Calculations on tetragonal PdMn (space group P4/mmm) with GGA-PBEsol yield a net magnetization of 0.0 μ_B/atom.
Calculations on rhombohedral Ti2GaN (space group R-3m) with GGA-PBEsol yield a V/N of 13 A^3/atom.
Calculations on trigonal B3Sb2As (space group P3m1) with HSE12 yield a calculated direct band gap of 2.026 eV and a hole conductivity effective mass (directional harmonic mean) of 0.213 mₑ.
Calculations on hexagonal Te2Se (space group P63mc) with LDA yield a hole conductivity effective mass (directional harmonic mean) of 0.294 mₑ.
Calculations on monoclinic Ga2AlN3 (space group Cm) (Cm order with 44% unlike pairs) with r2SCAN+rVV10 yield a calculated band gap of 3.0 eV. In experiments on Ga2AlN3 (alloy, P63mc), the band gap is 4.09 eV (film, photoluminescence peak).
With GGA-PBEsol, we obtain for Sc4ZrN5 (space group I4/m) (-0.5% biaxial strain in the (100) plane) a N(E) within ~0.2 eV of EF of 0.140 states/eV per atom, a strain energy of 0.936 meV/atom and a mean in-plane stress (negative in compression) of -2.672 GPa.
With GGA-PBEsol, we obtain for SbGaBr6 (space group R-3) a V/N of 29 A^3/atom.
With PET-MAD-S 1.6 (machine-learned potential), we obtain for coesite (silicon(IV) oxide) (-0.8% biaxial strain in the (010) plane) a strain energy of 1.066 meV/atom and a mean in-plane stress (negative in compression) of -1.871 GPa.
Calculations on tetragonal MnFe5Ga4 (space group P4/mmm) with GGA-PBEsol yield a crystal density of 8.935 g/cm³, a mean distance to the closest neighbouring atom of 2.447 Å, an a-axis length of 2.829 Å, a unit-cell parameter c of 14.23 Å and a mean distance between the gallium site and the 8 closest atoms of 2.469 Å.
Calculations on hexagonal chromous sulfide (space group P63/mmc) with HSE06 (remark: not the ground state; doubtful) yield a N(E) within ~0.2 eV of EF of 0.306 states/eV per atom.
With PBEsol+DMFT, we obtain for hexagonal Ta4Mo3 (space group P6/mmm) a maximum long-time d-shell magnetic moment in the paramagnetic phase of 0.093 Bohr magnetons, a largest instantaneous d-shell moment m_inst of 1.742 Bohr magnetons and an effective mass enhancement of 1.030.
With GGA-PBEsol, we obtain for CdI3 (space group C2) (+2.4% biaxial strain in the (100) plane) (remark: doubtful) a CBM effective mass of 0.69 mₑ.
With HSE06, we obtain for orthorhombic lead metaborate (space group Cccm) a calculated direct band gap of 3.693 eV and a median photon energy of the optical transitions of 9.765 eV.
With HISS, we obtain for trigonal ordered PtSe1.2Te0.8 (space group P-3m1) a calculated band gap of 0.0 eV.
Calculations on TaNbInC (space group P-3m1) with LDA (remark: doubtful: it includes the strain energy of another functional's geometry) yield a formation energy per atom of -0.5 eV/atom.
Calculations on Ca8Bi3SbO2 (space group Amm2) with MACE-MPA-0 (machine-learned potential) (remark: without LO-TO splitting) yield a top zone-centre optical mode of 324 cm^-1.
With GGA-PBEsol, we obtain for monoclinic Y2ZnMnO6 (space group C2/m) (spins alternating (001) planes) a calculated band gap of 1.7 eV.
With HSE12s, we obtain for tetragonal Ba2TaO4 (space group I4/mmm) (+0.8% uniaxial strain along [001]) a N(E) within ~0.2 eV of EF of 0.253 states/eV per atom, a strain energy of 0.523 meV/atom and a uniaxial stress (tension positive) of 1.414 GPa.
With SG4, we obtain for Cr3Si-type Mo3Al (-2% uniaxial strain along [111]) a N(E) within ~0.2 eV of EF of 0.432 states/eV per atom, a strain energy of 5.794 meV/atom and a uniaxial stress (tension positive) of -6.023 GPa.
Calculations on monoclinic SnGe4Si7 (space group Cm) (-2% biaxial strain in the (010) plane) with GFN1-xTB (tight binding) yield a V/N of 23 A^3/atom.
Calculations on Mg8Pd2Ag4SnSi (space group C2/m) (at 9 GPa) with r²SCAN yield a longest Si bond length in the first coordination shell of 2.810 Å and a volumetric strain of -9.394 %.
With LDA, we obtain for monoclinic C3H6S (space group P21/c) (at 3 GPa) (remark: doubtful) a hole conductivity effective mass (directional harmonic mean) of 1.949 mₑ.
With HSEsol, we obtain for tetragonal CuAl8 (space group I4/mmm) a V/N of 15 A^3/atom.
With r2SCAN+D3(BJ), we obtain for Li2TiCl6 (space group P-31m) a hole conductivity effective mass (directional harmonic mean) of 1.371 mₑ.
With LDA, we obtain for rhombohedral Na2InBiCl6 (space group R3) a V/N of 26 A^3/atom.
With TASK, we obtain for trigonal ordered In0.5Ga0.5Te (space group P3m1) a calculated band gap of 1.2 eV.
Calculations on monoclinic Sc4AsS4 (space group C2/m) with r2SCAN+D3(BJ)-ATM yield a V/N of 20 A^3/atom.
Calculations on C10H4F3NO2S (space group P21/c) (at 6 GPa) with HSE06+D3(BJ) yield a calculated band gap of 3.6 eV.
Calculations on rhombohedral TiTlBr6 (space group R-3) with HSE06 yield a N(E) within ~0.2 eV of EF of 0.376 states/eV per atom.
With HSE06, we obtain for tetragonal NbTaGe (space group P4/nmm) (remark: doubtful: it includes the strain energy of another functional's geometry) a formation energy per atom of -0.4 eV/atom.
Calculations on rhombohedral MgMn2SiO6 (space group R3) with GGA-PBEsol (remark: not the ground state) yield a V/N of 9 A^3/atom.
With r2SCAN+rVV10, we obtain for Ni2Se3 (space group R-3m) a V/N of 17 A^3/atom.